DFT results

We ran PBE on Mg2ZnO3 (P-3m1) (+2% [0001] uniaxial strain, lateral dimensions fixed) and found that its softest optical mode frequency at q = 0 (negative if unstable) is 118.2 cm⁻¹. When B82 Ni2In (at 4.5 GPa) is calculated with r2SCAN, the calculated band gap is 0.00 eV. We ran PBEsol on In3AlP4 (Cm) and found that its density is 4.277 g/cm³, its nearest-neighbor distance averaged over all atoms is 2.454 angstrom, its length of lattice vector a is 15.12 angstrom, its b is 4.075 angstrom, its cell parameter along the c axis is 7.050 angstrom and its angle between the a and c axes of the conventional cell is 117.7 °. We ran PBE on SnSi5C6 (P3m1) (remark: without LO-TO splitting) and found that its top zone-centre optical mode is 913 cm⁻¹. We ran HSE06 on In2GaP3 (Imm2) and found that its calculated band gap is 1.74 eV. When MoSeTe (P6_3mc) is calculated with B3PW91, the calculated band gap is 1.42 eV. We ran PBEsol on Pb3Zn3SSe5 (P3m1) (remark: doubtful: the gap is so narrow that the bands may be inverted) and found that its hole effective mass (harmonic mean over directions) is 1.089 m0. We ran PBE on Cd3AsP (Cmme) and found that its average volume per atom is 25.7 Å³ per atom. When In2Al2GaSb5 (C2) is calculated with PBEsol, the electron band mass is 0.03 m0. When a sheet of HfSe2 is calculated with SevenNet-0 (machine-learned potential), the formation energy is -1.36 eV per atom. When Fe4CoPtNi2 (P4/mmm) is calculated with PW91, the DOS near E_F (about ±0.2 eV) is 1.089 states/eV per atom, the spin polarisation near the Fermi level is -74.52 % and the largest single-site spin moment (m_max) is 2.805 μB. When ordered Mg0.5Zn0.5O (R3m) ((10-10) in-plane biaxial strain of -0.75%) is calculated with PBEsol, the cell parameter along the c axis is 15.59 angstrom, the density is 4.291 g/cm³, the nearest-neighbor distance averaged over all atoms is 1.964 angstrom, the d_min(Mg–first shell) is 1.961 angstrom, the maximum distance from Mg to its first-shell neighbors is 1.970 angstrom and the perpendicular strain ε_⊥ along the (10-10) normal is 0.773 %. When GeSi2 (P-3m1) (+1% biaxial strain in the (0001) plane) is calculated with Tersoff (force field), the strain energy is 2.631 meV atom⁻¹ and the half-trace of the in-plane stress tensor (compression negative) is 1.994 GPa. When a sheet of Sn2NBr (ε_yy = +1.6%, other strain components zero, y in-plane and ⊥ shortest lattice vector) is calculated with HSE06@PBE, the CBM depth below vacuum is 4.57 eV. We ran r2SCAN on In2GaAlS6 (P-6m2) (at 1.5 GPa) and found that its length of lattice vector a is 3.931 angstrom, its cell parameter along the c axis is 15.35 angstrom, its density is 4.191 g/cm³, its nearest-neighbor distance averaged over all atoms is 2.427 angstrom, its d_min(Al–first shell) is 2.270 angstrom and its maximum distance from Al to its first-shell neighbors is 2.444 angstrom. When Pb2TiSnO6 (Pmm2) ((001) in-plane biaxial strain of +1.5%) is calculated with PBEsol, the length of lattice vector a is 4.058 angstrom, the b is 8.054 angstrom, the cell parameter along the c axis is 4.079 angstrom, the density is 8.432 g/cm³, the nearest-neighbor distance averaged over all atoms is 2.055 angstrom and the d_min(Pb–first shell) is 2.498 angstrom. When WTiS3Se (Cm) is calculated with MACE-MPA-0 (machine-learned potential) (remark: doubtful: it includes the strain energy of another functional's geometry), the formation energy is -0.88 eV per atom. We ran MACE-MPA-0 (machine-learned potential) on Hf2TiCN2 (I4mm) (-1% biaxial strain in the (001) plane) and found that its average volume per atom is 11.1 Å³ per atom. When W2MoS6 (P3m1) ((0001) in-plane biaxial strain of +1.5%) is calculated with PET-MAD-S 1.6+D3(BJ) (machine-learned potential), the softest optical mode frequency at q = 0 (negative if unstable) is 22.63 cm⁻¹. When CuO (P4_2/mmc) ((001) in-plane biaxial strain of +1.5%) is calculated with PET-OMat-S (machine-learned potential), the strain energy is 2.870 meV atom⁻¹ and the half-trace of the in-plane stress tensor (compression negative) is 2.733 GPa. When rutile VO2 (P4_2/mnm) is calculated with PBE, the average volume per atom is 10.0 Å³ per atom. In experiments on it, the volume is 9.77 Å³/atom (diffraction). When RbAu4Cd6 (P-6m2) is calculated with PET-OMat-S (machine-learned potential), the G_Hill is 13.21 GPa, the polycrystalline Young's modulus (Hill) is 36.48 GPa, the stiffness matrix element C11 is 69.92 GPa, the stiffness matrix element C12 is 44.93 GPa, the stiffness matrix element C13 is 41.69 GPa and the stiffness matrix element C33 is 63.64 GPa. We ran PBEsol on TaMo2ReS8 (P-6m2) and found that its DOS near E_F (about ±0.4 eV) is 0.386 states/eV per atom. When stishovite (SiO2) (P42/mnm) is calculated with BLYP, the calculated band gap is 4.59 eV. As measured, it has an optical gap of 8.75 eV (single crystal, 290 K, optical absorption threshold). We ran MACE-MPA-0 (machine-learned potential) on MnFeTe2 (P-3m1) and found that its average volume per atom is 20.8 Å³ per atom. When KCr4Ni3O12 (Im-3) is calculated with PBE+U, the formation energy is -1.67 eV per atom. When a sheet of Sc6SSe4Te4 is calculated with r2SCAN, the hole effective mass (harmonic mean over directions) is 0.319 m0. We ran HSE06@PBE on ordered W0.5Mo0.5SSe (P3m1) ((0001) in-plane biaxial strain of -2.4%) and found that its calculated direct band gap is 2.401 eV. In experiments on W0.5Mo0.5SSe (alloy, P63/mmc), the optical gap is 1.74 eV (nanostructure, UV-Vis absorbance). We ran rev-vdW-DF2 on CrVAs2Cl2 (P-6m2) (+0.5% uniaxial strain along [11-20]) and found that its spin polarisation near the Fermi level is 27.22 % and its stress along the uniaxial loading direction (positive for tension) is 0.521 GPa. When a sheet of MoTe2 (uniaxial ΔL/L_0 = +0.8% along the in-plane direction orthogonal to a shortest lattice vector) is calculated with LDA, the CBM depth below vacuum is 3.98 eV. We ran PBE on KScCd2F8 (Cm) (cell parameters taken from KScZn2F8) and found that its electron band mass is 0.67 m0. We ran LDA on Li2AsCl (P-6m2) (at 4 GPa) (remark: doubtful) and found that its DOS near E_F (about ±0.2 eV) is 0.091 states/eV per atom.